DFT results

At the r²SCAN+rVV10 level, PtLaH3 (space group Cmcm) shows an energy of formation of -0.67 eV/atom.
According to optB86b-vdW, IrBr2F2 (space group Cmmm) has an energy of formation of -0.92 eV/atom.
At the r²SCAN+rVV10 level, AgRbSe (space group Cmcm) shows an energy of formation of -0.77 eV/atom.
At the r²SCAN+rVV10 level, Zn3PI3 (space group P3_1) shows an energy of formation of -0.53 eV/atom.
According to r2SCAN, BePt2Sr2 (space group Immm) has an energy of formation of -0.73 eV/atom.
At the r2SCAN level, LuO (lutetium monoxide) (space group Fm-3m) shows an energy of formation of -2.83 eV/atom.
At the vdW-DF3-opt2 level, Lu2GeI2 (space group R-3m) shows an energy of formation of -1.16 eV/atom.
At the rev-vdW-DF2 level, SbTeI (antimony telluroiodide) (space group Pnma) shows an energy of formation of -0.23 eV/atom. Measurements on SbTeI (C2/m) find a formation enthalpy of -55.9 kJ/mol, or -0.193 eV per atom (at 298 K, by electromotive force measurements).
According to r2SCAN, RhLuF6 (space group R-3) has an energy of formation of -3.05 eV/atom.
At the r2SCAN level, ZnBaLiNa (space group P4mm) shows an energy of formation of -0.02 eV/atom.
According to r²SCAN+rVV10, Si4O7F2 (space group P1) has an energy of formation of -3.10 eV/atom.
At the r2SCAN level, CsBiTa2O7 (space group Pmc21) shows an energy of formation of -2.61 eV/atom.
According to optB86b-vdW, PbGe3Se4 (space group Pm) has an energy of formation of -0.30 eV/atom.
According to PBEsol, Pd2RuPa (space group P4/mmm) has an energy of formation of -0.70 eV/atom.
At the r2SCAN level, NiBe (nickel beryllide) (space group Pm-3m) shows an energy of formation of -0.46 eV/atom.
According to r2SCAN, GaKCs2F6 (space group Fm-3m) has an energy of formation of -3.09 eV/atom.
According to HSE06, Na4WO5 (space group P-1) has an energy of formation of -1.99 eV/atom.
According to PBEsol, BaBC7 (space group P-6m2) has an energy of formation of -0.16 eV/atom.
According to r²SCAN+rVV10, PdNa2P2S6 (space group C2/m) has an energy of formation of -0.67 eV/atom.
According to r2SCAN, LiTlSe (space group P4/nmm) has an energy of formation of -0.91 eV/atom.
At the r2SCAN level, LiTaMoO6 (space group Pbcn) shows an energy of formation of -2.52 eV/atom.
At the r²SCAN+rVV10 level, NiPtTe2 (space group R3m) shows an energy of formation of -0.19 eV/atom.
At the r2SCAN level, scheelite-type LuVO4 (space group I41/a) shows an energy of formation of -3.23 eV/atom.
At the r²SCAN+rVV10 level, Pr2NaBr6 (space group P-3) shows an energy of formation of -1.99 eV/atom.